First-principles data

## Ag1 Au1 Pb3 (#5), ε_[001] = -3%, uniaxial
PET-MAD-S 1.6 (machine-learned potential) results
energy relative to the unstrained cell: 1.286 meV/atom
uniaxial stress, positive in tension: -0.556 GPa

## C2 Ti1 V1 (#166), same cell size and shape as TiTaC2
GGA-PBE results
mean distance to the nearest neighbour: 2.199 Å
mean distance from the V site to its 6 nearest neighbours: 2.181 Å

## Ir1 Ni1 (#123)
GGA-PBEsol results
density of states within about 0.2 eV of the Fermi level: 1.214 states/eV per atom
mean Fermi velocity: 3.944 10⁵ m/s
shear modulus (Hill average): 145.5 GPa
Young's modulus (Hill average): 377.3 GPa
elastic constant C11: 510.2 GPa
elastic constant C12: 202.1 GPa

## As3 In4 Sb1 (#38), (001) plane strained biaxially by -3%
PBEsol+D3 results
volume: 29 Å³ per atom

## zinc metastannate (ZnSnO3) (#155)
GGA-PBEsol results
volume: 11 Å³ per atom

## iridium oxide (IrO2) (#136), ε_[001] = -4.5%, uniaxial
GGA-PBEsol results
lattice constant a: 4.547 Å
lattice constant c: 3.009 Å
density: 11.97 g/cm³
mean distance to the nearest neighbour: 1.951 Å
shortest distance from O to its first shell of neighbours: 1.951 Å
longest distance from O to its first shell of neighbours: 1.965 Å
measured: unstrained IrO2 (rutile, P42/mnm): a = 4.49, c = 3.14 Å; unstrained IrO2 (tetragonal, P42/mnm): density = 11.7 g/cm³ (298 K)

## Ni3 Pt1 (#166)
MACE-MPA-0 (machine-learned potential) results
volume: 12 Å³ per atom

## fcc cobalt
PET-OMat-S (machine-learned potential) results
bulk modulus: 169 GPa
measured: bulk modulus = 187 GPa (fcc)

## Co6 In1 N2 Sc1 (#123)
r²SCAN results
density of states within about 0.2 eV of the Fermi level: 0.311 states/eV per atom
spin polarisation near the Fermi level: -45.93 %
largest spin moment on one atom: 1.274 μB

## F4 K1 Na1 Ni1 (#107), (001) plane strained biaxially by +2.4%
HSE03 results
largest spin moment on one atom: 1.800 μB

## La2 Nb1 Sc1 (#25)
LDA results
density: 7.064 g/cm³
lattice constant a: 3.121 Å
lattice constant b: 5.345 Å
lattice constant c: 5.858 Å
mean distance from the La site to its 12 nearest neighbours: 3.270 Å

## As2 Au1 Ga1 Zn1 (#10)
LDA results
density of states within about 0.2 eV of the Fermi level: 0.306 states/eV per atom

## B2 P1 Sb1 (#160), 8 GPa
GGA-PBEsol results
remark: without LO-TO splitting
highest zone-center phonon frequency: 813 cm⁻¹

## silver bromide (AgBr), two-dimensional crystal
GFN1-xTB (tight binding) results
calculated band gap: 2.6 eV

## Mo2 S1 Te3, two-dimensional crystal, in-plane εxx = εyy = +2.4%
r2SCAN+SOC results
remark: doubtful
electron affinity: 4.1 eV

## Al1 B1 In6 N8 (#111)
MACE-MPA-0 (machine-learned potential) results
bulk modulus: 132 GPa

## GaAl2N3 (P3m1), on the lattice of ScAl2N3
PBEsol0 results
calculated band gap: 4.3 eV
measured: GaAl2N3 (alloy, P63mc): band gap = 4.87 eV (film, optical transmittance and reflectance)

## Ag6 Cr7 O14 (#148)
r²SCAN results
largest spin moment on one atom: 2.870 μB

## ScAlO3 perovskite (Pnma), -1.5% uniaxial strain along [001]
GGA-PBEsol results
remark: doubtful: the differences between the cells may be largely numerical noise or rounding
mean electron effective mass: 2.76 electron masses

## magnesium silver antimonide (MgAgSb) (#216), (001) plane strained biaxially by +2.4%
GGA-PBEsol results
volume: 23 Å³ per atom
measured: unstrained MgAgSb (I-4c2): volume = 22.27 Å³/atom (diffraction)

## In1 N2 Sc1 (#156)
GGA-PBE results
lowest optical phonon at the zone centre (negative if imaginary): 120.1 cm⁻¹
mean electronic relative permittivity: 6.964
long-wavelength refractive index (mean over directions): 2.639

## Hf1 Mo1 N3 Ti1 (#44)
vdW-DF-C09 results
density of states within about 0.2 eV of the Fermi level: 0.404 states/eV per atom

## Co1 Pd1 (#187)
GGA-PBE results
Drude plasma energy (along c): 5.867 eV
resistivity times mean free path, ρλ (mean over directions): 7.111 10⁻¹⁶ Ω m²
resistivity times mean free path, ρλ (in the basal plane): 6.723 10⁻¹⁶ Ω m²
resistivity times mean free path, ρλ (along c): 8.039 10⁻¹⁶ Ω m²

## Cd2 Mg1 O4 Sn1 (#156)
GGA-PBEsol results
volume: 16 Å³ per atom